Simulation summary

We ran MACE-MPA-0 (machine-learned potential) on CoBa<sub>2</sub>Se<sub>2</sub>O<sub>6</sub>Cl<sub>2</sub> (space group Pnnm) (-1.5% uniaxial strain along [010]) and found that its volume is 18.6 Å³/atom. When unstrained CoBa2Se2O6Cl2 (Pnnm) is measured, the volume is 17.72 Å³/atom (293 K, diffraction).
When GaAlB<sub>2</sub>N<sub>4</sub> (space group Amm2) is calculated with DFT-PBEsol, the mean electron mass is 0.48 m_e.
We ran DFT-PBEsol on a two-dimensional structure of germanium selenide (GeSe) (+1% biaxial strain in its plane) and found that its lowest optical phonon at the zone centre (negative if imaginary) is 70.98 cm⁻¹.
We ran MACE-MPA-0 (machine-learned potential) on CuK<sub>2</sub>SbI<sub>6</sub> (space group Fm-3m) and found that its volume is 40.7 Å³/atom.
When silicon carbide (SiC) (space group R-3m) is calculated with PET-OMAD-S (machine-learned potential), the shear modulus (Hill average) is 154.1 GPa, the Young's modulus (Hill average) is 366.2 GPa, the elastic constant C11 is 451.6 GPa, the elastic constant C12 is 93.71 GPa, the elastic constant C13 is 38.06 GPa and the elastic constant C33 is 518.5 GPa. When SiC (α, P63mc) is measured, the shear modulus is 177 GPa (ceramic, sintered) and the Young's modulus is 483 GPa (single crystal, whisker, vendor data).
When Zn<sub>2</sub>AuPd<sub>4</sub>Hf (space group R-3m) is calculated with DFT-PBE, the density is 12.00 g/cm³, the mean distance to the nearest neighbour is 2.705 Å, the lattice constant a is 4.492 Å, the lattice constant c is 22.14 Å and the mean distance from the Hf site to its 8 nearest neighbours is 2.720 Å.
When Ni4SnO8 (space group R-3m) is calculated with PBE+U, the lattice constant a is 5.809 Å and the lattice constant c is 15.07 Å.
We ran PBE+U on CaMn4O9 (space group P4/n) and found that its largest spin moment on one atom is 3.350 μB.